Crystal; Space group; System; Method; Remark; Result; expt.
rutile (titania); -; (001) biaxial strain, ε = -1%; LDA; -; mean atomic volume 10 Å3/atom; unstrained TiO2 (P42/mnm): volume 10.41 Å³/atom (diffraction)
TiReSe4; P-6m2; at 1.5 GPa; rev-vdW-DF2; -; D(E) averaged from about 0.2 eV below to about 0.2 eV above E_F 0.751 states/eV per atom; -
L12 PdAu3; Pm-3m; -; GGA-PBEsol; -; mean atomic volume 16 Å3/atom; -
InScGaAlO6; R3; -; GGA-PBEsol; -; "lattice constant a 5.127 Å; c 13.95 Å; mass density 5.527 g/cm3; average nearest-neighbor distance 1.953 Å; shortest bond length from Ga to its first coordination sphere 1.955 Å; first-shell Ga bond distance (max.) 2.073 Å"; -
Ta3Ni4B7; Cmcm, #63; -; GGA-PBE; -; magnetic moment 0.0 Bohr magnetons per atom; -
WNb2; P-3m1; +0.5% biaxial strain in the (0001) plane; GGA-PBE; -; "D(E) averaged from about 0.2 eV below to about 0.2 eV above E_F 0.946 states/eV per atom; E_strained − E_unstrained 0.570 meV atom⁻¹; average in-plane stress (tensile positive) 0.676 GPa"; -
CuAlCr4S8; F-43m, #216; -; PET-OMat-S (machine-learned potential); -; mean atomic volume 18 Å3/atom; -
Y2Sc5N7; R-3m, #166; -; PET-MAD-S 1.6 (machine-learned potential); -; formation energy from the elements -2.1 eV per atom; -
MoSSe; P3m1; -; PBE+D3(BJ); -; "mass density 6.213 g/cm3; average nearest-neighbor distance 2.454 Å; lattice constant a 3.211 Å; c 24.78 Å"; MoSSe (P3m1): a = 3.25 Å (film, 1 layer, 13 K, STM height profile)
RhIrAl2; P4/mmm, #123; -; PET-OMat-S (machine-learned potential); -; mean atomic volume 14 Å3/atom; -
MoWS2Se2; P-6m2, #187; -; optB88-vdW; -; m_h* (harmonic average over directions) 0.750 mₑ; -
GeSi2O6; C2; -1% uniaxial strain along [001]; GGA-PBEsol; -; "lattice constant a 8.688 Å; b lattice parameter 4.928 Å; c 5.450 Å; mass density 3.199 g/cm3; average nearest-neighbor distance 1.638 Å; shortest bond length from Ge to its first coordination sphere 1.742 Å"; -
B1 lithium chloride; -; -2% [111] uniaxial strain; GGA-PBE; -; mean atomic volume 17 Å3/atom; unstrained LiCl (Fm-3m): volume 17.00 Å³/atom (diffraction)
TiTa; R-3m; -; SCAN; doubtful: it includes the strain energy of another functional's geometry; ΔE (vs. P-3m1 phase) -17.43 meV atom⁻¹; -
Sr2HfSnO6; Fm-3m, #225; -; PBE0@PBE; -; calculated smallest direct gap 6.213 eV; -
Sn2AsI; R-3m, #166; at 1.5 gigapascals; vdW-DF-cx; doubtful; D(E) averaged from about 0.2 eV below to about 0.2 eV above E_F 0.130 states/eV per atom; -